Calculated properties

Within SevenNet-0+D3(BJ) (machine-learned potential), hexagonal indium monosulfide (#194) is found to have a bulk modulus of 38 GPa.

tetragonal GaPbPt₆ (#123) was studied in PET-OMAD-S (machine-learned potential), where its bulk modulus equals 194 GPa.

monoclinic N₇Sc₅Y₂ (#12) was studied in MACE-MPA-0 (machine-learned potential), where its bulk modulus equals 183 GPa.

rhombohedral Co₅Pd (#155) was studied in EAM (force field), where its bulk modulus equals 184 GPa.

Within MACE-MPA-0 (machine-learned potential), monoclinic Ge₃IrNi₃Si (#6) is found to have a bulk modulus of 141 GPa.

Within PET-MAD-S 1.6 (machine-learned potential), monoclinic ordered YCl₁.₅Br₁.₅ (#6) is found to have a bulk modulus of 16 GPa.

Experimentally, GaTe (C2/m) has a bulk modulus of 30 GPa (lattice constants under pressure). beta-gallium telluride was studied in r2SCAN+D3(BJ)-ATM, where its bulk modulus equals 24 GPa.

Within MACE-MPA-0 (machine-learned potential), orthorhombic CrN₂Ta (#44) is found to have a bulk modulus of 267 GPa.